| crystal | symmetry | case | experiment | functional | result |
|---|---|---|---|---|---|
| YFeCo3B | P6/mmm | - | ordered moment = 1.1 μB (for Fe, 300 K, 6i site, neutron diffraction) | PBE | largest spin moment on one atom 2.630 μB |
| monoclinic MnBr2 (manganese dibromide) | C2/m | at 0.5 GPa | MnBr2 (trigonal, P-3m1) at ambient pressure: ordered moment = 5 μB (for Mn, 1.35 K) | r2SCAN+rVV10 | largest spin moment on one atom 4.490 μB |
| hexagonal Gd-Cu-Sn compound GdCuSn | P6_3mc | +2% uniaxial deformation along [1-100] | unstrained GdCuSn (P63mc): ordered moment = 6 μB (polycrystal, for Gd, 4 K, neutron powder diffraction) | PBE | largest spin moment on one atom 6.806 μB; energy relative to the unstrained cell 2.902 meV/atom; uniaxial stress, positive in tension 2.158 GPa |
| monoclinic vanadium tantalum oxide (VTaO4) | P2_1 | - | - | SCAN | largest spin moment on one atom 1.819 μB |
| Ti2CoSi | F-43m | +2% biaxial strain in the (001) plane, other dimensions held | - | r2SCAN | largest spin moment on one atom 1.435 μB |
| rhombohedral lithium tantalum osmium oxide (Li2TaOsO6) | R3 | - | - | LAK | largest spin moment on one atom 2.276 μB |
| orthorhombic rubidium sodium vanadium oxide (RbNaVO3) | Cmcm | - | - | r2SCAN | largest spin moment on one atom 1.040 μB |
| monoclinic CoLi2OF3 | C2/m | - | - | r2SCAN | largest spin moment on one atom 2.890 μB |
| tetragonal CdFe2O4 (cadmium iron oxide) | I4_1/amd | - | - | PBE | largest spin moment on one atom 3.734 μB |
| pyrophanite (manganese metatitanate) | R-3 | - | ordered moment = 4.55 μB (I, for Mn, neutron diffraction) | HSE06 | largest spin moment on one atom 4.145 μB |
| tetragonal sodium lithium cobalt fluoride (NaLiCoF4) | P4_122 | - | - | r2SCAN | largest spin moment on one atom 2.760 μB |
| orthorhombic chromium tantalum vanadium oxide (CrTa2VO8) | Cmmm | - | - | r2SCAN | largest spin moment on one atom 2.890 μB |
| trigonal vanadium tin platinum selenide (VSnPtSe6) | P3m1 | biaxial ε∥ = +2%, (0001) plane | - | HSEsol | largest spin moment on one atom 1.901 μB |
| tetragonal Ni2Ba3O5F2 | I4/mmm | - | - | r2SCAN | largest spin moment on one atom 1.150 μB |
| tetragonal barium manganese antimonide (BaMnSb2) | I4/mmm | - | ordered moment = 3.95 μB (for Mn, at 4 K, by neutron diffraction, on a single crystal) | AM05 | largest spin moment on one atom 4.073 μB |
| hexagonal Zr-Cr-Co compound ZrCrCo2 | P6_3mc | - | - | PBE | largest spin moment on one atom 1.530 μB |
| rhombohedral potassium lithium vanadium fluoride (K2LiV3F12) | R-3m | - | - | PBE+U | largest spin moment on one atom 1.900 μB |
| CoZnO2 | P3m1 | P3m1 order with 50% unlike pairs | - | PBE | largest spin moment on one atom 2.445 μB |
| rhombohedral scandium bismuth iron oxide (ScBi2FeO6) | R3 | - | - | PBEsol | largest spin moment on one atom 3.942 μB |
| orthorhombic NaFeF3 (sodium iron trifluoride) | Cmcm | ferromagnetic (001) planes stacked antiferromagnetically | NaFeF3 (Pnma): ordered moment = 4.242 μB (for Fe, powder neutron diffraction) | r2SCAN | largest spin moment on one atom 3.461 μB |
| triclinic barium lanthanum ruthenium oxide (Ba2LaRuO6) | P-1 | uniaxially strained by +2% along [100], zero transverse strain | unstrained Ba2LaRuO6 (P-1): ordered moment = 1.96 μB (powder, for Ru, neutron diffraction) | WC | largest spin moment on one atom 1.869 μB |
| magnesium manganese orthosilicate olivine | - | - | - | PBE+U | largest spin moment on one atom 4.640 μB |
| triclinic Fe2BaP2O8 | P-1 | +2.4% uniaxial deformation along [010] | unstrained Fe2BaP2O8 (R-3): ordered moment = 5 μB (for Fe, powder neutron diffraction) | revTPSS | largest spin moment on one atom 3.572 μB |
| cubic sodium chromium fluoride (Na4CrF7) | F-43m | - | - | r2SCAN | largest spin moment on one atom 2.880 μB |